{"compound": "MnPt5Ni6", "space_group": "P4/mmm", "system": "+2% biaxial strain in the (001) plane", "method": "r²SCAN", "density of states within about 0.4 eV of the Fermi level [states/eV per atom]": 0.932, "spin polarisation near the Fermi level [%]": -56.54, "largest spin moment on one atom [μB]": 3.751, "energy relative to the unstrained cell [meV/atom]": 5.571, "mean in-plane stress, positive in tension [GPa]": 3.056}
{"compound": "RuCoNi", "space_group": "P2₁/m", "system": "+1.5% (100) biaxial strain", "method": "GGA-PBE", "density of states within about 0.2 eV of the Fermi level [states/eV per atom]": 1.445, "spin polarisation near the Fermi level [%]": -16.42, "largest spin moment on one atom [μB]": 1.164}
{"compound": "TiNb₃C₂N₂", "space_group": "P6̄m2", "method": "GGA-PBE", "volume [Å³/atom]": 10.7}
{"compound": "Sr₂Fe₂O₅", "space_group": "P4/mmm", "system": "(100)-layered antiferromagnetic order", "method": "GGA-PBE", "magnetic moment [μB/atom]": 0.15}
{"compound": "WMoTe₄", "space_group": "P3̄m1", "system": "-1.5% (0001) biaxial strain", "method": "rev-vdW-DF2", "strain normal to the (0001) plane [%]": 0.775}
{"compound": "MgZnAsI", "space_group": "P3m1", "method": "HSE", "calculated smallest direct gap [eV]": 1.357}
{"compound": "In₄NPAs₂", "space_group": "P4̄2m", "system": "P = 2 GPa", "method": "GGA-PBEsol", "volume [Å³/atom]": 23.2}
{"compound": "rutile MgF2", "space_group": "P42/mnm", "system": "-1.5% uniaxial strain along [100]", "method": "SevenNet-0 (machine-learned potential)", "remark": "without LO-TO splitting", "highest zone-center phonon [cm-1]": 471, "experiment": "unstrained MgF2 (P42/mnm): highest zone-centre phonon 515 cm⁻¹ (polarized Raman scattering at room temperature)"}
{"compound": "In2Al4N3Sb3", "space_group": "P3m1", "method": "r²SCAN+rVV10", "density of states within about 0.4 eV of the Fermi level [states/eV per atom]": 0.250}
{"compound": "CdHg5Te6", "space_group": "C2", "method": "GGA-PBE", "electron effective mass [m_e]": 0.36}
{"compound": "Hf₅C₂N₃", "space_group": "C2/m", "method": "MACE-MPA-0 (machine-learned potential)", "volume [Å³/atom]": 11.9}
{"compound": "BaCaRu₂O₆", "space_group": "P4/mmm", "system": "P = 10 GPa", "method": "DFT-LDA", "remark": "doubtful: the run may have ended in a false, metastable or unconverged electronic or spin state", "density of states within about 0.2 eV of the Fermi level [states/eV per atom]": 0.973, "spin polarisation near the Fermi level [%]": 4.27, "largest spin moment on one atom [μB]": 0.233}
{"compound": "In2S3", "space_group": "R-3m", "system": "+1% uniaxial strain along [1-100]", "method": "DFT-LDA", "volume [Å³/atom]": 21.3, "experiment": "unstrained In2S3 (R-3c): volume 21.83 Å³/atom (diffraction)"}
{"compound": "diamond (C)", "system": "+2% (110) biaxial strain", "method": "AIREBO (force field)", "remark": "without LO-TO splitting", "highest zone-center phonon [cm-1]": 1582, "experiment": "unstrained C (diamond, Fd-3m): highest zone-centre phonon 1332 cm⁻¹ (single crystal, T2g, Raman)"}
{"compound": "Ta₄VN₅", "space_group": "P6̄m2", "method": "PET-OMat-S (machine-learned potential)", "shear modulus (Hill average) [GPa]": 212.1, "Young's modulus (Hill average) [GPa]": 524.4, "elastic constant C11 [GPa]": 625.0, "elastic constant C12 [GPa]": 178.2, "elastic constant C13 [GPa]": 157.0, "elastic constant C33 [GPa]": 754.7}
{"compound": "wurtzite LiI", "method": "PBEsol+D3", "calculated smallest direct gap [eV]": 4.232, "experiment": "LiI (P63mc): optical gap 6.12 eV (film, exciton spectrum)"}
{"compound": "CsKAgBiBr₆", "space_group": "F4̄3m", "system": "+1.5% (110) biaxial strain", "method": "GGA-PBEsol", "calculated smallest direct gap [eV]": 2.175}
{"compound": "CsSrBr3", "space_group": "P1", "method": "GGA-PBE", "longest distance from Sr to its first shell of neighbours [Å]": 3.017}
{"compound": "K₂WAgBr₆", "space_group": "Fm3̄m", "method": "GGA-PBEsol", "density of states within about 0.2 eV of the Fermi level [states/eV per atom]": 1.172}
{"compound": "LiPtCoF₆", "space_group": "Cc", "method": "PBE+U", "largest spin moment on one atom [μB]": 2.770}
{"compound": "Rb₃K₃Cu₂O₂", "space_group": "P4̄m2", "method": "AM05", "volume [Å³/atom]": 31.6}
{"compound": "Fe2Pt3Mn3", "space_group": "P-4m2", "method": "GGA-PBE", "remark": "not the ground state", "density [g/cm³]": 12.55, "mean distance to the nearest neighbour [Å]": 2.660, "lattice constant a [Å]": 3.761, "lattice constant c [Å]": 8.064, "mean distance from the Mn site to its 12 nearest neighbours [Å]": 2.723}
{"compound": "rock-salt LiCl", "space_group": "Fm-3m", "method": "GW (G₀W₀@PBE)", "calculated band gap [eV]": 9.19, "experiment": "band gap 9.5 eV (rock-salt, approximate)"}
{"compound": "InAlSb₂", "space_group": "P3m1", "system": "+1% axial strain in the [112̄0] direction", "method": "PET-OMAD-S (machine-learned potential)", "volume [Å³/atom]": 31.8}
{"compound": "Ag2HgI4", "space_group": "I-4", "system": "+1.2% biaxial strain in the (001) plane", "method": "GLLB-SC", "calculated band gap [eV]": 2.21, "experiment": "Ag2HgI4 (I-4): band gap 2.45 eV (nanostructure, diffuse reflectance)"}
{"compound": "wurtzite GaP", "space_group": "P6₃mc", "method": "r²SCAN", "lowest optical phonon at the zone centre (negative if imaginary) [cm⁻¹]": 80.29}
{"compound": "GeSiO4", "space_group": "Cmmm", "system": "+1% uniaxial strain along [010]", "method": "GGA-PBEsol", "static dielectric constant": 12.8}
{"compound": "InPO₃", "space_group": "R3m", "method": "rev-vdW-DF2", "lowest optical phonon at the zone centre (negative if imaginary) [cm⁻¹]": 64.46}
{"compound": "BiSb₃Se₂Te₄", "space_group": "R3m", "method": "PBE+D3(BJ)", "volume [Å³/atom]": 30.0}
{"compound": "PbSnSb₂", "space_group": "P6̄m2", "method": "GGA-PBE", "density of states within about 0.2 eV of the Fermi level [states/eV per atom]": 0.251, "mean Fermi velocity [10⁵ m/s]": 6.746}
{"compound": "ReSTe", "space_group": "P-6m2", "method": "PBE+D3(BJ)", "formation energy [eV/atom]": -0.06}
{"compound": "GdAlO₃", "space_group": "P3m1", "method": "DFT-LDA", "density [g/cm³]": 6.611, "mean distance to the nearest neighbour [Å]": 1.979, "lattice constant a [Å]": 3.346, "lattice constant c [Å]": 6.017, "mean distance from the Al site to its 4 nearest neighbours [Å]": 1.897, "experiment": "GdAlO3 (perovskite, Pnma): density 7.4 g/cm³ (theoretical full density)"}